DFT results

CrPtPdNi (space group P2/m), -1.6% biaxial strain in the (010) plane; GGA-PBEsol; volume 13.1 Å³ per atom
C2N2O6S2 (space group C2/c); rVV10; volume 12.9 Å³ per atom
Cu4NiSi2S7 (space group C2), at 6 GPa; PET-OMat-S (machine-learned potential); volume 16.5 Å³ per atom [experiment: Cu4NiSi2S7 (C2) at ambient pressure: volume = 17.69 Å³/atom (diffraction)]
Nb2InO6 (space group C2/m), at 16 GPa; r²SCAN; volume 11.8 Å³ per atom
Al4SnGeTe2 (space group I-4), uniaxially strained by -1.2% along [110]; MACE-MPA-0 (machine-learned potential); volume 28.8 Å³ per atom
AgIrCu2Al2 (space group Fmm2); PET-OMat-S (machine-learned potential); volume 15.2 Å³ per atom
LaAuCuGa2 (space group P4/nmm); SevenNet-l3i5 (machine-learned potential); volume 20.0 Å³ per atom
Mn5Si2 (space group C2/m); PET-OMat-S (machine-learned potential); volume 11.0 Å³ per atom [experiment: Mn5Si2 (P41212): volume = 12.35 Å³/atom (diffraction)]
Ag4S3 (space group I41/amd); PET-OMat-S (machine-learned potential); volume 25.1 Å³ per atom
Hf4TiMo (space group Amm2); r²SCAN; volume 20.3 Å³ per atom
Fe5Cu3 (space group R-3m); EAM (force field); volume 11.9 Å³ per atom
Cd5HgS3TeSe2 (space group Cm), (001)-plane biaxial strain: -2.4%; SevenNet-0 (machine-learned potential); volume 28.5 Å³ per atom
NbPd5Si (space group P4/mmm); r²SCAN+D3(BJ)-ATM; volume 15.2 Å³ per atom
Ni8N (space group Fm-3m), uniaxially strained by +0.5% along [001]; MACE-MPA-0 (machine-learned potential); volume 10.4 Å³ per atom
Sr3Ge2O7 (space group I4/mmm), +1.5% uniaxial strain along [110]; MACE-MPA-0 (machine-learned potential); volume 12.7 Å³ per atom
PtTeSe (space group Pmn21); PET-OMat-S (machine-learned potential); volume 23.8 Å³ per atom